[LDA] RbAlTe2 (C2/c), in the CsAlTe2 lattice: calculated band gap = 1.63 eV
[PBEsol] LiNi7 (Fm-3m): calculated band gap = 0.00 eV
[LDA] SrRhP (P-6m2): calculated band gap = 0.00 eV
[HSE06] barium aluminum tantalate (Ba2AlTaO6) (Fm-3m): calculated band gap = 5.14 eV
[LDA] AlPN2 (P-4m2): calculated band gap = 0.00 eV
[HSE06] Cd2Zn2S3Te (P3m1): calculated band gap = 0.44 eV
[r2SCAN+D4] LiIn2AsTe2 (I-4m2): calculated band gap = 1.02 eV
[PBEsol+DMFT] MnNi5Sn2N2 (I4/mmm): calculated band gap = 0.00 eV
[LAK] Cr2SiMoC4 (P3m1), on the lattice of Ti2SiMoC4: calculated band gap = 0.00 eV
[HSE06] MgRuTe (F-43m): calculated band gap = 0.00 eV
[HSE06] barium zinc oxide (BaZnO2) (P3121): calculated band gap = 3.97 eV
[r2SCAN+D3(BJ)] HfPtSSe3 (P3m1), 3 GPa (remark: doubtful: the gap is so narrow that the bands may be crossed or inverted): calculated band gap = 0.07 eV
[HSEsol] Ca2V2O7 (P-1): calculated band gap = 4.52 eV [measured: band gap = 2.67 eV (powder, UV-visible absorption edge)]
[PBEsol] Sc2ZrZn (P4/mmm): calculated band gap = 0.00 eV
[r2SCAN+SOC] Ta2TiWSi4 (Pmm2): calculated band gap = 0.00 eV
[r2SCAN+SOC] SnSi8C (R3m): calculated band gap = 0.00 eV
[SOGGA11-X] CdGaAsS (R3m): calculated band gap = 3.07 eV
[PBEsol] Ga5PAs4 (I-4m2): calculated band gap = 0.66 eV [measured: GaP0.2As0.8 (alloy, F-43m): band gap = 1.65 eV (300 K, direct, electroreflectance)]
[HLE17] rock-salt NaF (Fm-3m), +3% biaxial strain in the (111) plane, other dimensions held: calculated band gap = 8.12 eV [measured: unstrained NaF (Fm-3m): band gap = 11.5 eV (approximate)]
[mTASK] GaAl3As3Sb (Cm), -1% equibiaxial strain in (100): calculated band gap = 1.82 eV
[HSE06] SrZnSi2N4 (I-4): calculated band gap = 3.07 eV
[HSE06] SnSi2 (Imm2): calculated band gap = 0.78 eV
[HSE06] Heusler NbRu2Al, uniaxial strain ∥ [111]: +0.5% (remark: doubtful): calculated band gap = 0.27 eV
[LDA] TiTeSe2S2 (P-1), in the HfTeSe2S2 lattice: calculated band gap = 0.00 eV